Simulation summary

formula; symmetry; system; theory; remark; theoretical band-gap energy [eV]; measured
tetragonal tantalum tetratelluride (TaTe4); P4/mcc, no. 124; -1.2% biaxial strain in the (001) plane; DFT-PBEsol; -; 0.00; unstrained TaTe4 (P4/mcc): band gap 0 eV (metallic, no gap)
tetragonal LuCr4Al8; I4/mmm, no. 139; at 4 GPa; DFT-PBE; -; 0.00; -
SrPbHf2O6; Pmm2; on the lattice of BaPbHf2O6; PBE0@PBE; -; 5.50; -
vacancy-ordered double perovskite rubidium hexaiodopalladate; -; +3% uniaxial strain along [111]; HSE06+D3(BJ); -; 0.41; -
h-MgO; P63/mmc; started as P63/mmc; DFT-PBE; -; 3.59; MgO (rock salt, Fm-3m): band gap 7.7 eV
orthorhombic ordered Mg0.5Zn0.5O; Pmn2_1, no. 31; -1.5% uniaxial strain along [001]; DFT-PBE; -; 1.85; Mg0.5Zn0.5O (alloy): band gap 4.5 eV (film)
cubic strontium titanate; -; +3% biaxial strain in the (001) plane; GW (G₀W₀@PBE); -; 3.09; unstrained SrTiO3 (Pm-3m): band gap 3.2 eV (powder, photoelectrochemical photocurrent spectrum)
Cd2Sn2AsP3; Pc; -; HSE03; -; 0.28; -
rhombohedral InBN2; R3, no. 146; -; r2SCAN+D3(BJ); doubtful: the gap is so narrow that the bands may be crossed or inverted; 0.13; -
rhombohedral K2Br3; R-3c, no. 167; at 6 GPa; DFT-r2SCAN; -; 0.00; -
Bi2Sb2Se3Te3; Pm; +1.5% shear strain between [100] and [010]; PBE0@PBE; -; 0.71; -
wurtzite InP; P63mc; -; DFT-PBE; -; 0.50; InP (P63mc): band gap 1.42 eV (nanostructure, 300 K, photoluminescence)
CsYF4; R-3m; -; HSE06@PBE; -; 9.05; -
2H-tungsten ditelluride; -; +2.4% biaxial strain in the (0001) plane; GW (G₀W₀@PBEsol); -; 0.88; WTe2 (1T' monolayer, Pmn21): band gap 0.06 eV (monolayer, film, ARPES)
cubic Ni2CoSn; F-43m, no. 216; -; revPBE; not the ground state; 0.00; -
orthorhombic W2TiVO8; Pmmm, no. 47; +5.4% shear strain between [010] and [001]; DFT-r2SCAN; doubtful; 0.00; -
cuprite (cuprous oxide); -; +1.2% biaxial strain in the (110) plane; PBE0; -; 2.81; unstrained Cu2O (cuprite, Pn-3m): band gap 2.0 eV
Y2InN3; I4/mmm; -; DFT-PBE; -; 0.82; -
trigonal ordered Ga0.5Al0.5N; P3m1, no. 156; +2% uniaxial strain along [0001]; DFT (LDA); -; 2.86; -
orthorhombic strontium monosilicide (SrSi); Cmcm, no. 63; -; DFT-PBEsol; -; 0.00; -
PbTiO3; R3m; on the lattice of BaTiO3; DFT-HSE06; -; 3.81; -
hexagonal TiMoS4; P-6m2, no. 187; -3% biaxial strain in the (0001) plane; r2SCAN+rVV10; -; 0.00; -
HfSnS4; -; 2D sheet; DFT-HSE06; -; 1.19; -
trigonal SnZrWSe6; P3m1, no. 156; at 6 GPa; PBE+rVV10L; -; 0.00; -
copper(II) fluoride (CuF2); -; 2D sheet, on the lattice of AgF2; DFT-HSE06; -; 3.84; -
CdHgS2; P3m1; -; HSE06+D3(BJ); -; 1.24; -
CoRhAl2; P4/mmm; -; optB86b-vdW; -; 0.00; -
α-tin selenide; -; +1.2% shear strain between [001] and [100]; HSE06@PBE; doubtful: the step to a band edge, which was taken from another method's bands, may not hold here; 1.25; unstrained SnSe (Pnma): band gap 0.88 eV (polycrystal, 95% dense, UV-Vis-NIR reflectance)
monoclinic Sc4Ga3BN8; Pm, no. 6; -; DFT-HSE06; -; 2.83; -
monoclinic Cs2Sn4Cl5Br5; Cm, no. 8; +2.4% uniaxial strain along [100]; DFT-PBEsol; -; 2.93; -
trigonal InSbCl3I3; P3, no. 143; -; GW (G₀W₀@PBE); -; 3.18; -
tetragonal Sr2TiN2F2; I4/mmm, no. 139; -; DFT-PBEsol; -; 0.27; -